Simulation summary

compound	space group	system	functional	remark	result	experiment
Ti4Pt3NiGe4	R3m	+1.5% biaxial strain in the (0001) plane	mBJ	-	computed Eg (direct) 1.187 eV	-
CdHgBr4	C2/m	-	PBE+D3(BJ)	-	avg. NN distance at the Br site (3 neighbors) 2.822 Å	-
Al6N5Sb	P3m1	-	DFT-PBEsol	-	cell volume per atom 13 Å³ per atom	-
MnPS3 (manganese phosphorus trisulfide)	C2/m	+3% biaxial strain in the (001) plane	DFT (LDA)	-	magnetization M 0.0 μB per atom	-
Hg-1223 (HgBa2Ca2Cu3O8)	-	+1% biaxial strain in the (001) plane, other dimensions held	DFT-PBE	-	strain energy Es 2.297 meV atom⁻¹; mean in-plane stress σ∥ (positive = tensile) 2.601 GPa	-
Al2SeS	-	atomically thin sheet	DFT-HSE06	-	computed Eg (direct) 3.513 eV	-
RuMo2Al	Fm-3m	on the lattice of RuCo2Al	DFT-PBEsol	-	average nearest-neighbor distance 2.500 Å; avg. NN distance at the Mo site (8 neighbors) 2.500 Å	-
β-Sn3N4	P63/m	-	DFT-PBE	-	elastic tensor component C44 33.27 GPa; νH 0.353; HV (empirical estimate) 5.244 GPa; longitudinal acoustic velocity (polycrystalline average) 5.186 km s⁻¹; isotropic aggregate VS 2.469 km s⁻¹; Debye temperature (elastic) 320.6 K	Sn3N4 (Fd-3m): nanoindentation hardness 13 GPa (polycrystal, load 0.003 N, nanoindentation)
BiAs6	C2/m	-	DFT (LDA)	-	cell volume per atom 21 Å³ per atom	-
ZrSi4GeN8	I-4	+1.6% biaxial strain in the (001) plane	DFT (LDA)	doubtful	orientationally averaged effective hole mass (harmonic average) 2.247 m0	-
ZrSn2SiO8	P3m1	-	rigid-ion Morse (force field)	-	softest optical mode frequency at q = 0 (negative if unstable) -136.4 cm⁻¹	-
Si3C2Ge	P3m1	-	DFT-PBE	-	heat of formation 0.2 eV per atom	-
IrNi2Cu2Al5	Cm	+1% biaxial strain in the (001) plane	DFT-r2SCAN	-	density of states within about 0.2 eV of the Fermi energy 0.344 states/eV per atom	-
PtNi7Ge2Si6	Pm	-	MACE-MPA-0 (machine-learned potential)	-	heat of formation -0.5 eV per atom	-
Ge2Si	Pmn21	-4.5% uniaxial strain along [001], other dimensions held	DFT (LDA)	-	computed band-gap energy 0.0 eV	-
Ta3W2C5	R-3m	at 4 GPa	r2SCAN+rVV10	doubtful	density of states within about 0.2 eV of the Fermi energy 0.309 states/eV per atom	-